Computed values

NiRuIr₂ (I4/mmm, #139) was studied in r2SCAN, where its ΔHf equals 0.0 eV atom⁻¹.
Within vdW-DF-cx, KTa₃S₆ (P6̄2m, #189) is found to have a ΔHf of -1.3 eV atom⁻¹.
CaSnTe₂ (Pm, #6) was studied in r2SCAN+rVV10, where its ΔHf equals -1.1 eV atom⁻¹.
Within r2SCAN+rVV10, RbK₂F₇ (C2/m, #12) is found to have a ΔHf of -1.9 eV atom⁻¹.
Within optB86b-vdW, Li₄ZnN₂ (Immm, #71) is found to have a ΔHf of -0.4 eV atom⁻¹.
Within r2SCAN+rVV10, Rb2CuRhBr6 (I4) is found to have a ΔHf of -1.1 eV atom⁻¹.
Within r2SCAN, CoBeB₃ (Pmn2₁, #31) is found to have a ΔHf of 0.0 eV atom⁻¹.
UB₆ (Pm3̄m, #221) was studied in r2SCAN, where its ΔHf equals -0.4 eV atom⁻¹.
K3(CO3)F (R-3c) was studied in r2SCAN, where its ΔHf equals -2.2 eV atom⁻¹.
ZrRhGa (P6̄2m, #189) was studied in r2SCAN+rVV10, where its ΔHf equals -0.9 eV atom⁻¹.
Li₂MnO₂ (P3̄m1, #164) was studied in r2SCAN, where its ΔHf equals -1.9 eV atom⁻¹.
Within r2SCAN+U, InCrO₃ (R3̄, #148) is found to have a ΔHf of -2.1 eV atom⁻¹.
LaRh₂Ge₂ (I4/mmm, #139) was studied in PBEsol, where its ΔHf equals -0.9 eV atom⁻¹.
Within r2SCAN+rVV10, Cs₂NaCoF₆ (Fm3̄m, #225) (non-spin-polarized) is found to have a ΔHf of -2.8 eV atom⁻¹.
Within r2SCAN+rVV10, CaZnSi (P6₃/mmc, #194) is found to have a ΔHf of -0.5 eV atom⁻¹.
ScCl₂ (P3̄m1, #164) was studied in r2SCAN+rVV10, where its ΔHf equals -2.2 eV atom⁻¹.
As measured, BiSeI (Pnma) has a formation enthalpy of -103 kJ/mol (at 298 K, by electromotive force measurements). BiSeI (C2/m, #12) was studied in r2SCAN+rVV10, where its ΔHf equals -0.5 eV atom⁻¹.
Li₄ZnSeS₂ (I4̄m2, #119) was studied in r2SCAN, where its ΔHf equals -1.3 eV atom⁻¹.
Within HSE06, BaSi(BO₃)₂ (R3̄, #148) is found to have a ΔHf of -2.8 eV atom⁻¹.
Tl₄SrV₂O₈ (P2₁, #4) was studied in r2SCAN+rVV10, where its ΔHf equals -2.1 eV atom⁻¹.
Within r2SCAN, MgNiGa5 (P4/mmm) is found to have a ΔHf of -0.2 eV atom⁻¹.
Within r2SCAN, SrMg2In (Cmcm) is found to have a ΔHf of -0.3 eV atom⁻¹.
Rh₂Si₃Te₃ (R3̄, #148) was studied in r2SCAN+rVV10, where its ΔHf equals -0.4 eV atom⁻¹.
Within r2SCAN, Li₂PbGeO₄ (I4̄2m, #121) is found to have a ΔHf of -1.9 eV atom⁻¹.
CuNb₃O₈ (P2₁/c, #14) was studied in r2SCAN+rVV10, where its ΔHf equals -2.6 eV atom⁻¹.
Within r2SCAN+rVV10, Bi₂Sn₃Se₆ (C2/m, #12) is found to have a ΔHf of -0.4 eV atom⁻¹.
Within r2SCAN+rVV10, Ba₂AgPI₂ (P6₃/mmc, #194) is found to have a ΔHf of -1.4 eV atom⁻¹.
Ta₂PdS₆ (C2/m, #12) was studied in vdW-DF3-opt2, where its ΔHf equals -0.9 eV atom⁻¹.
MgMnHf₂N₄ (I4̄m2, #119) was studied in r2SCAN, where its ΔHf equals -1.5 eV atom⁻¹.
Mn₂SbBr (R3̄m, #166) was studied in r2SCAN+rVV10, where its ΔHf equals -0.3 eV atom⁻¹.
Within r2SCAN+rVV10, ordered ZrNI₀.₅Cl₀.₅ (P2/m, #10) is found to have a ΔHf of -1.9 eV atom⁻¹.
FrUTaO₆ (P2/c, #13) (non-spin-polarized) was studied in r2SCAN, where its ΔHf equals -3.1 eV atom⁻¹.